Formula; Symmetry; System; lab value; Method; Remark; Result
Cd2AsBr; R3m; same cell size and shape as Cd2AsI; -; PET-OMat-S+D3(BJ) (machine-learned potential); -; lowest q = 0 optical phonon frequency ν_opt (minus sign if imaginary) 33.42 cm-1
PbSnSSe; Amm2; under uniaxial strain of +1.6% in the [100] direction; -; LDA; doubtful; effective mass of electrons 0.12 m₀
WMoS4; P-6m2; same cell size and shape as WVS4; unstrained WMoS4 (alloy, P63/mmc): smallest direct gap 1.85 eV (photoluminescence); PBEsol; -; theoretical lowest direct bandgap 1.534 eV
Al3As2Sb; Cm; biaxial ε∥ = +1%, (001) plane; -; PBEsol; -; "strain energy per atom 1.676 meV/atom; half-trace of the in-plane stress tensor (compression negative) 1.097 GPa"
Ti5Mo2C3N4; Imm2; +3% biaxial strain in the (100) plane; -; PBEsol; doubtful: the average over energy may be far from the value at the Fermi level itself, and can even change the other way; electronic density of states near the Fermi level (within about 0.4 eV) 0.443 states/eV per atom
FeTaO4 (iron(III) tantalate); F222; under uniaxial strain of +0.8% in the [100] direction; -; PBEsol; -; volume per atom 12.2 Å3/atom
NbS2 (niobium disulphide); -; two-dimensional (2D) nanosheet; -; revPBE; -; heat of formation -1.02 eV per atom
ScF3 (scandium trifluoride); Fm-3m; -; -; PET-OMAD-S (machine-learned potential); -; lowest q = 0 optical phonon frequency ν_opt (minus sign if imaginary) -203.4 cm-1
TiSi2O6; C222; biaxial ε∥ = -2%, (001) plane; -; PBE0; -; theoretical lowest direct bandgap 6.686 eV
MgZnSe2; P3m1; +1.6% biaxial strain in (0001), no Poisson relaxation; -; PBE0@PBE; -; theoretical bandgap 3.23 eV
Au2PbPSb; Amm2; +2.4% uniaxial strain along [010]; -; PET-OMAD-S (machine-learned potential); -; volume per atom 25.5 Å3/atom
GeSi2N4; Cc; biaxial ε∥ = +1%, (010) plane; -; PBE; -; volume per atom 10.6 Å3/atom
WMo3S4Se4; P3m1; under uniaxial strain of -3% in the [11-20] direction; -; GFN1-xTB (tight binding); doubtful: it relaxed to a cell whose proportions differ from the given one's by over 8%; volume per atom 18.1 Å3/atom
PbSb2Te4; I-4m2; -; -; PBE; -; volume per atom 35.5 Å3/atom
SnGeSi2O8; Imm2; pressurized to 15 GPa; -; PBE; -; theoretical lowest direct bandgap 3.240 eV
ZrSiC2; P63mc; -; -; LDA; doubtful: it includes the strain energy of another functional's geometry; heat of formation 0.03 eV per atom
Cd3Zn2S3Se2; Cm; under uniaxial strain of +1.5% in the [001] direction; -; PBEsol; -; "directionally averaged hole effective mass (harmonic mean) 0.247 m₀; strain energy per atom 1.229 meV/atom; uniaxial stress (tension positive) 1.235 GPa"
BiSbTe3; -; two-dimensional (2D) nanosheet; -; MS2; doubtful: it includes the strain energy of another functional's geometry; heat of formation -0.13 eV per atom
CuNi2I6; -; sheet; -; PBE+rVV10L; -; theoretical bandgap 0.00 eV
LaFeO3; Pm-3m; at 3 GPa; -; SCAN; doubtful: it includes the strain energy of another functional's geometry; ΔH relative to R-3c 29.46 meV/atom
PtGe (platinum monogermanide); R-3m; -; PtGe (Pnma): volume 16.08 Å³/atom (diffraction); PBEsol; -; volume per atom 20.6 Å3/atom
In4Ga2P3As3; Cm; -; -; r2SCAN+D3(BJ); -; directionally averaged hole effective mass (harmonic mean) 0.120 m₀
PdNiSi; F-43m; -; -; r²SCAN; -; "D(EF) 0.551 states/eV per atom; mean Fermi speed 7.326 10⁵ m/s"
hexagonal lanthanum oxysulfide; -; biaxial ε∥ = +1.2%, (10-10) plane; -; PBEsol; -; theoretical lowest direct bandgap 3.040 eV